DFT results

[r2SCAN+D3(BJ)-ATM+SOC] yttrium iridium silicide (Y2IrSi) (Amm2, #38) (remark: doubtful: it includes the strain energy of another functional's geometry): E_f = -0.95 eV atom⁻¹
[HSE06 hybrid DFT] intermetallic NbCr (Pm-3m, #221): DOS within ~0.4 eV of EF = 0.834 states/eV per atom
[HISS+SOC] CuHg2BS4 (I-4), Zn substituting for Hg (site 1 of 2), 1 in 8: calculated max. energy gap near EF = 2.055 eV, calculated ε(lowest unoccupied) − ε(highest occupied) = 2.055 eV
[DFT-LDA] zirconium titanium silicide (ZrTiSi) (I4/mmm, #139), (001) face, 7.3 Å thick film: DOS within ~0.2 eV of EF = 1.263 states/eV per atom
[r2SCAN meta-GGA] 1T-PtSe2 (P-3m1, #164), vanadium substitutional on platinum, 1 out of 9 (remark: doubtful: it includes the strain energy of another functional's geometry): ΔE_sub = -0.60 eV
[SCAN] intermetallic TaIrAl2 (P4/mmm, #123), lead substitutional on aluminum (PbAl), 1 out of 16: DOS within ~0.4 eV of EF = 0.260 states/eV per atom
[DFT (PBEsol)] cobalt nickel silver antimonide (Co3NiAg2Sb8) (Cm, #8): E_f = -0.05 eV atom⁻¹
[rVV10] GaSe (P-6m2), In substituting for Se (site 2 of 2), 1 in 16 (remark: doubtful): ΔE_sub = 2.56 eV
[DFT-LDA] β-FeSi2, lithium substitutional on iron (LiFe) (site 1 of 2), 1 out of 8 (remark: doubtful: it includes the strain energy of another functional's geometry): ΔE_sub = 3.55 eV
[r2SCAN+rVV10] intermetallic MnCrIr6 (P-6m2, #187): cell volume per atom = 13.6 Å³/atom
[r2SCAN meta-GGA] Ba3Cu2Fe2O5Se2 (Fmmm), Pb substituting for Cu, 1 in 4 (remark: not the ground state): lattice parameter a = 5.799 Å, cell parameter along the b axis = 5.772 Å, unit cell dimension c = 29.84 Å, avg. dopant–NN distance (4 neighbors) = 2.831 Å, relative change in volume per atom = 7.010 %
[r2SCAN meta-GGA] Y3ScO6 (R-3), Ni substituting for Sc (site 1 of 2), 1 in 4: lattice parameter a = 9.463 Å, unit cell dimension c = 10.76 Å, avg. dopant–NN distance (6 neighbors) = 2.028 Å, relative change in volume per atom = -1.397 %
[HSE06 hybrid DFT] InAl3Sb4 (R3m), (11-20) surface, 8.8 Å film: EA = 3.86 eV
[r2SCAN meta-GGA] SrTeF6 (C2/m, #12), (010) face, 9.5 Å thick film: EA = 2.82 eV
[PBEsol+U] intermetallic Co3NiAl4 (P4/mmm, #123), neutral vacant nickel site (VNi), simulation box of 32 atoms: DOS within ~0.4 eV of EF = 0.365 states/eV per atom, near-EF spin polarization = 3.97 %, net spin magnetic moment per cell = 7.627 μB, highest spin magnetic moment among all atomic sites = 1.188 μB
[DFT (PBEsol)] Mg3Cu8Zn (Cm), Pt substituting for Cu (site 3 of 4), 1 in 24: ΔE_sub = -1.05 eV
[HSE06 hybrid DFT] In3P2Sb (Cm), Cd substituting for In (site 6 of 6), 1 in 18 (remark: doubtful): ΔE_sub = 0.78 eV
[DFT (PBEsol)] inverse Heusler Fe2NiGa: DOS within ~0.4 eV of EF = 0.685 states/eV per atom, near-EF spin polarization = -25.18 %, highest spin magnetic moment among all atomic sites = 2.631 μB
[DFT (PBEsol)] intermetallic LaPd5Al2 (I4/mmm, #139): B0 = 140 GPa
[PET-MAD-S 1.6 (machine-learned potential)] ordered Mg0.4Cd0.6Se0.4Te0.6 (Cm, #8): B0 = 41 GPa
[HSE06 hybrid DFT] lanthanum lutetium oxide (La3LuO6) (R-3, #148): calculated max. energy gap near EF = 5.333 eV, calculated ε(lowest unoccupied) − ε(highest occupied) = 5.333 eV
[r2SCAN+D3(BJ)] magnesium silver chloride (MgAgCl3) (R-3, #148), (10-11) face, 10.7 Å thick film: EA = 3.58 eV
[HSE06 hybrid DFT] silver aluminum selenide (AgAlSe2) (P42/m, #84), (101) face, 8.6 Å thick film: calculated bandgap energy = 3.37 eV [expt.: bulk AgAlSe2 (I-42d): band gap 2.7 eV (powder, diffuse reflectance)]
[r2SCAN meta-GGA] L12 AuCu3, cobalt substitutional on copper (CoCu), 1 out of 24: DOS within ~0.4 eV of EF = 0.301 states/eV per atom, near-EF spin polarization = -6.29 %, net spin magnetic moment per cell = 1.754 μB, highest spin magnetic moment among all atomic sites = 1.948 μB